We ran r²SCAN+U on GeKO5U in C2/c, no. 15 and found that its maximum spin moment within an atomic sphere is 0.89 μB, its average spin splitting within 1 eV below the valence band maximum is 0.003 eV, its avg. spin splitting (CBM to CBM + 1 eV) is 0.032 eV and its E(best non-AM order) − E(best AM order) is -0.2 meV per magnetic atom.
We ran r2SCAN on intermetallic MgAg6Ga in P4/mmm, no. 123 and found that its wavelength of the reflectance dip is 410 nm and its reflectivity at the dip wavelength is 54 %.
When Rb5ClF4 in C2/m is calculated with r²SCAN+rVV10, the hole mass along the b-axis is 1.3 m0.
We ran r2SCAN on BaAg2In6 in P4/mmm and found that its modulus of elasticity in shear is 14.2 GPa, its E-modulus is 38.6 GPa, its Poisson coefficient is 0.36, its density is 7.23 g/cm3, its bulk modulus is 46.6 GPa and its AU is 1.4.
We ran r²SCAN+rVV10 shifted to the HSE06 gap on P2S6Sn in R3, no. 146 and found that its long-wavelength index of refraction is 2.55, its electronic contribution to the dielectric constant is 6.52, its optical constant n at 589 nm is 2.77, its birefringence Δn at long wavelengths is 0.283, its birefringence (λ = 589 nm) is 0.364 and its direct optical absorption onset E_onset at 1 μm⁻¹ is 2.41 eV. Measurements on it find an electronic permittivity of 6.645 (single crystal, in the basal plane, constant term A).
When YPdAl3 in P21/m is calculated with r2SCAN, the ρλ along the worst axis is 32.0 ×10⁻¹⁶ Ω m².
We ran r2SCAN on palladium zinc silicide (Pd3Zn2Si) in Cmmm, no. 65 and found that its ε″ (interband, 3 eV) is 6.6 and its ε″ (interband, 5 eV) is 6.3.
When intermetallic Ba3Ag4Sn4 in Immm, no. 71 is calculated with r2SCAN, the free-carrier plasma frequency is 3.32 eV, the vF,rms is 5.20 ×10⁵ m/s, the electrical resistivity times electron MFP is 23.9 ×10⁻¹⁶ Ω m², the minimum plasma frequency is 2.84 eV, the maximum plasma energy ħω_p is 3.69 eV and the ρλ product along the best axis is 20.0 ×10⁻¹⁶ Ω m².